Crystal	Symmetry	System	Theory	Remark	Result	experiment
hexagonal close-packed platinum	-	-	GW (G0W0@PBEsol)	doubtful	mean Fermi velocity ⟨v<sub>F</sub>⟩ 3.948 10⁵ m/s	-
C<sub>6</sub>H<sub>14</sub>S<sub>5</sub>	C2	at 3 GPa	PET-OMat-S+D3(BJ) (machine-learned potential)	-	V/N 10 A^3/atom	-
LaZn2GeSb	P4/nmm	-	r2SCAN meta-GGA	-	V/N 22 A^3/atom	-
Zr8Ru3Pd	P4/mmm	on the lattice of Ti8Ru3Pd	GGA-PBEsol	-	⟨d<sub>NN</sub>⟩ 2.645 Å; average nearest-neighbor distance at the 14-coordinate Zr site 2.875 Å	-
MnAl<sub>2</sub>GeO<sub>6</sub>	R3	-	HSE06 hybrid DFT	-	elastic constant C<sub>44</sub> 96.35 GPa; maximum local spin moment 4.307 μB; Poisson's ratio (Voigt–Reuss–Hill average) 0.282; longitudinal acoustic velocity (polycrystalline average) 8.682 km s⁻¹; transverse wave speed c<sub>T</sub> in a polycrystalline solid 4.781 km s⁻¹; θ<sub>D</sub> from elastic constants 754.0 K	-
intermetallic Y<sub>3</sub>Ga<sub>7</sub>	Cmmm	-	PET-MAD-S 1.6 (machine-learned potential)	-	formation energy from the elements -0.6 eV atom⁻¹	-
Cu2CdSiSe4	Pmn21	-	evGW0@PBEsol	-	E<sub>onset</sub> (α = 10 μm⁻¹) 2.695 eV; spectral reflectance at 589 nm 25.37 %; refractive index at a wavelength of 589 nm 3.015; extinction coefficient at 589 nm 0.195; refractive index at a wavelength of 193 nm 2.247; extinction coefficient at 193 nm 1.693	-
intermetallic PtAuAg<sub>2</sub>	R-3m	-	BEEF-vdW	-	density of electronic states g(E) within roughly 0.2 eV on either side of the Fermi level 0.345 states/eV per atom; mean Fermi velocity ⟨v<sub>F</sub>⟩ 9.575 10⁵ m/s	-
EuS2	P21/c	-	GGA-PBEsol	-	density of electronic states g(E) within roughly 0.4 eV on either side of the Fermi level 2.009 states/eV per atom; spin polarization near E<sub>F</sub> 91.49 %; maximum local spin moment 6.259 μB	-
tungsten vanadium oxide (WV<sub>2</sub>O<sub>6</sub>)	P4<sub>2</sub>/mnm	+1.5% axial strain in the [100] direction	PBEsol+DMFT	-	largest paramagnetic-state d-shell local moment at long times 1.904 μB; largest instantaneous d-electron local moment 2.150 μB	-
lutetium sesquioxide	Cmcm	-3% biaxial strain in (010), no Poisson relaxation	GGA-PBEsol	-	E<sub>onset</sub> (α = 10 μm⁻¹) 3.753 eV; spectral reflectance at 589 nm 16.48 %; refractive index at a wavelength of 589 nm 2.367; extinction coefficient at 589 nm 0.000; refractive index at a wavelength of 193 nm 2.709; extinction coefficient at 193 nm 0.762	unstrained Lu2O3 (C, Ia-3): refractive index = 1.927 (at 589 nm)
ruthenium germanide (RuGe)	P6<sub>3</sub>/mmc	initial structure: wurtzite	MN15-L	-	calculated band gap E<sub>g</sub> 0.0 eV	RuGe (B20 cubic, P213): band gap = 0.15 eV (ceramic, electrical resistivity)
lutecium	P6<sub>3</sub>/mmc	-1.5% axial strain in the [11-20] direction	r2SCAN+rVV10	-	calculated band gap E<sub>g</sub> 0.0 eV	unstrained Lu (P63/mmc): band gap = 0 eV (a metal, no gap)
magnesium aluminum lead oxide (MgAl<sub>2</sub>PbO<sub>6</sub>)	P-3m1	-	r2SCAN+D3(BJ)	-	spectral reflectance at 589 nm 7.935 %; refractive index at a wavelength of 589 nm 1.763; extinction coefficient at 589 nm 0.161; refractive index at a wavelength of 193 nm 2.044; extinction coefficient at 193 nm 0.471	-
CoPt3	Cmmm	-	GGA-PBEsol	-	formation energy from the elements 0.0 eV atom⁻¹	-
scandium aluminum tantalum oxide (ScAlTa<sub>2</sub>O<sub>8</sub>)	P2	lattice fixed to that of LuAlTa<sub>2</sub>O<sub>8</sub>	r2SCAN meta-GGA	-	E<sub>onset</sub> (α = 10 μm⁻¹) 4.677 eV; spectral reflectance at 589 nm 14.36 %; refractive index at a wavelength of 589 nm 2.220; extinction coefficient at 589 nm 0.000; refractive index at a wavelength of 193 nm 2.112; extinction coefficient at 193 nm 1.466	-
Al8SiCN4S2	Amm2	-4.5% uniaxial strain along [100], other dimensions held	r2SCAN meta-GGA	-	⟨d<sub>NN</sub>⟩ 1.981 Å; shortest Si–neighbor distance in the first coordination shell 2.254 Å; distance from Si to its farthest first-shell neighbor 2.258 Å	-
intermetallic Zr<sub>3</sub>Pd<sub>2</sub>NiAl<sub>3</sub>	P-62m	-	TASK	-	density of electronic states g(E) within roughly 0.2 eV on either side of the Fermi level 0.320 states/eV per atom	-
yttrium hypocarbide electride	-	+1.5% biaxial strain in (10-10), no Poisson relaxation	r2SCAN meta-GGA	-	density of electronic states g(E) within roughly 0.2 eV on either side of the Fermi level 0.772 states/eV per atom; mean Fermi velocity ⟨v<sub>F</sub>⟩ 2.267 10⁵ m/s; energy difference ΔE with respect to the unstrained lattice 4.778 meV/atom; average in-plane stress (tensile positive) 2.188 GPa	-
intermetallic AuCu<sub>2</sub>Al	P4/mmm	lattice fixed to that of PdCu<sub>2</sub>Al	r2SCAN meta-GGA	-	K<sub>0</sub> 200 GPa	-
C2H6Se2	P212121	-	LC-ωPBE	-	calculated smallest direct gap 10.05 eV	-
PtLi7	Fm-3m	+2% biaxial strain in the (001) plane	MS-B86bl	-	V/N 16 A^3/atom	-
LaGa2	P6/mmm	+1% uniaxial strain along [1-100]	HSE06 hybrid DFT	-	V/N 24 A^3/atom	unstrained LaGa2 (P6/mmm): volume = 23.72 Å³/atom (293 K, diffraction)
Ge<sub>2</sub>H<sub>12</sub>B<sub>2</sub>N<sub>2</sub>	P2<sub>1</sub>/c	at 2 GPa	LAK	-	harmonic average of the effective mass of holes over crystal directions 1.359 m_0	-